Compound & Symmetry & System & observed & Functional & Remark & Net magnetic moment [μB/atom] \\
\hline
Co1 Cu2 Ni2 & R3m, no. 160 & - & - & vdW-DF & - & 0.44 \\
Co1 Mn1 Ni1 & P3m1, no. 156 & - & - & DFT-PBE & - & 1.34 \\
Cr1 Cu1 Se1 Te1 & P3m1, no. 156 & - & - & hybrid DFT (HSE06) & - & 0.75 \\
cobalt aluminide & P6$_3$/mmc, no. 194 & at the lattice parameters of CoCu & - & LAK & doubtful & 0.68 \\
Co1 Ir1 Mn1 Ni5 & Pmmm, no. 47 & - & - & DFT (r2SCAN) & - & 1.31 \\
Co3 Mn1 & P6$_3$/mmc, no. 194 & - & Co0.75Mn0.25 (alloy, Fm-3m): saturation moment per atom 0.5 μB (magnetisation) & DFT (LDA) & doubtful & 0.04 \\
iron phosphorus trisulfide & C2/m, no. 12 & under biaxial strain of +2.25% in the (001) plane & - & r2SCAN+rVV10 & - & 0.80 \\
Ni2 Pd1 & Immm, no. 71 & - & - & WC & - & 0.59 \\
CdNiCl4 & C2/m & - & - & DFT (LDA) & - & 0.33 \\
CsCl-type CoFe & - & - & saturation moment per atom 2.5 μB (0 K) & DFT-PBE & - & 2.27 \\
F4 K1 Mn1 Na1 & Amm2, no. 38 & - & - & hybrid DFT (HSE06) & - & 0.00 \\
B4 Co3 Fe1 & Pm, no. 6 & +1.5% strain along [001], no Poisson relaxation & - & DFT-PBE & - & 0.13 \\
Al10 Eu1 Fe2 & Cmcm, no. 63 & - & - & PBE+U & - & 0.00 \\
Fe1 Hf2 Nb1 O8 & Cmm2, no. 35 & - & - & WC & - & 0.42 \\
Cr2MoO9 & Cmmm & on the lattice of W2MoO9 & - & DFT-PBEsol & - & 0.03 \\
Co1 Ga1 O3 & Pm$\bar{3}$m, no. 221 & at the lattice parameters of InCoO$_3$ & - & revPBE & doubtful & 0.34 \\